| Formula | Space group | Case | Method | Remark | Result | lab value |
|---|---|---|---|---|---|---|
| Al4NAs2P | Pmm2 | - | MACE-MPA-0 (machine-learned potential) | - | volume 18.8 Å³/atom | - |
| alpha-SnSe | Pnma | sheet, 3 layers | WC | - | electron affinity χ 3.67 eV | SnSe (orthorhombic (GeS-type, Pnma)): electron affinity = 4.03 eV ((100) face, photoemission plus optical absorption) |
| PbGe5 | P21 | - | HSEsol | doubtful: so small a gap may close between the k-points | calculated band gap 0.09 eV | - |
| Ti2HfN3 | P2/m | - | GGA-PBEsol | - | ΔE_f -1.94 eV per atom | - |